1. HfScAu8Zn2 (P-1): r2SCAN+D3(BJ)+SOC (remark: doubtful: it includes the strain energy of another functional's geometry) energy of mixing from HfAu4Zn and ScAu4Zn in the C2/m structure -3.181 meV/atom
2. GaAl₃P₃Sb (Amm2): DFT-PBEsol volume 22.4 Å³/atom
3. PtRuAl₂ (Fm3̄m): PBEsol+DMFT largest lasting moment of a d shell in the paramagnet 0.085 μB, largest instantaneous moment of a d shell 1.352 μB, mass enhancement of the quasiparticles 1.103
4. Y4HfZrN6 (C2/m): DFT-HSE06 longitudinal speed of sound in a polycrystal 7.467 km/s, transverse speed of sound in a polycrystal 4.575 km/s, elastic Debye temperature 633.4 K
5. NaAgS (F4̄3m): DFT (LDA) calculated band gap 0.18 eV
6. delafossite copper indium oxide, ε_[112̄0] = +1.5%, uniaxial: MACE-MPA-0 (machine-learned potential) volume 14.5 Å³/atom; vs observed: unstrained CuInO2 (R-3m): volume 13.60 Å³/atom (diffraction)
7. MoPdZn₂ (P4/mmm): PET-OMat-S (machine-learned potential) lowest optical phonon at the zone centre (negative if imaginary) 99.70 cm⁻¹
8. KNaCaSn (F4̄3m): TASK hole mass (harmonic mean over directions) 0.518 m_e
9. bronze-phase titania, uniaxially strained by +1.5% along [001], zero transverse strain: DFT-PBEsol (remark: without LO-TO splitting) top optical phonon 815 cm-1; vs observed: TiO2 (C2/m): highest zone-centre phonon 857 cm⁻¹ (nanostructure, Raman spectroscopy)
10. CsAuCaTe₂ (Cmme): r2SCANh calculated band gap 2.69 eV
11. W2V2CN3 (Pm), on the lattice of Nb2V2CN3: DFT-HSE06 density of states within about 0.2 eV of the Fermi level 0.299 states/eV per atom
12. Mg₂Ge₂PBi₃ (C2), strained +6.75% in shear between [001] and [010]: DFT-PBEsol (remark: doubtful: differences from other cells or methods may come from unequal k-meshes, smearings or other settings; without LO-TO splitting) top optical phonon 341 cm-1